Simulation summary

DFT (r2SCAN) run on Mo2S3Se in Pmc21, neutral vacancy on the sulfur sublattice (site 2 of 3), 24-site supercell finished: theoretical largest eigenvalue gap in the neighborhood of the Fermi level = 0.260 eV, theoretical E_LUMO − E_HOMO = 0.260 eV; vs experiment: Mo2S3Se (alloy, P63/mmc): optical gap 1.79 eV (1 layer, photoluminescence)
hybrid DFT (HSE06) run on InGa7P5As3 in Cm, Ge substituting for Ga (site 6 of 7), 14.3% Ge finished: theoretical largest eigenvalue gap in the neighborhood of the Fermi level = 0.402 eV, theoretical E_LUMO − E_HOMO = 0.000 eV